Computed values

Within PET-MAD-S 1.6 (machine-learned potential), Y5TiZn6 (Immm) is found to have an isotropic shear modulus μ (Hill approximation) of 27.46 GPa, a Young's modulus (Voigt–Reuss–Hill average) of 71.98 GPa, a ν_VRH of 0.311, a longitudinal sound velocity vl (polycrystalline) of 4.175 km/s, a polycrystalline transverse sound velocity of 2.188 km/s and a θD from the mean sound velocity of 262.6 K.

Within r²SCAN, monoclinic Pd6Au5In (P2/m) is found to have an isotropic shear modulus μ (Hill approximation) of 39.68 GPa, a Young's modulus (Voigt–Reuss–Hill average) of 110.0 GPa, a ν_VRH of 0.387, a longitudinal sound velocity vl (polycrystalline) of 3.821 km/s, a polycrystalline transverse sound velocity of 1.643 km/s and a θD from the mean sound velocity of 217.7 K.

BaSnO3 (R-3m) was studied in r²SCAN, where its isotropic shear modulus μ (Hill approximation) equals 41.10 GPa, its Young's modulus (Voigt–Reuss–Hill average) equals 109.1 GPa, its elastic stiffness coefficient c11 equals 178.1 GPa, its elastic stiffness coefficient c12 equals 61.82 GPa and its elastic stiffness coefficient c13 equals 59.30 GPa. In the lab, BaSnO3 (Pm-3m) shows a shear modulus of 99.9 GPa (polycrystal, 95% dense, ultrasonic pulse-echo) and a Young's modulus of 244 GPa (powder, ultrasonic pulse-echo).

Within r²SCAN, C14 Mo2Co3Si is found to have an isotropic shear modulus μ (Hill approximation) of 162.1 GPa, a Young's modulus (Voigt–Reuss–Hill average) of 409.5 GPa, an elastic stiffness coefficient c11 of 519.5 GPa, an elastic stiffness coefficient c12 of 150.7 GPa, an elastic stiffness coefficient c13 of 177.6 GPa and an elastic stiffness coefficient c33 of 543.2 GPa.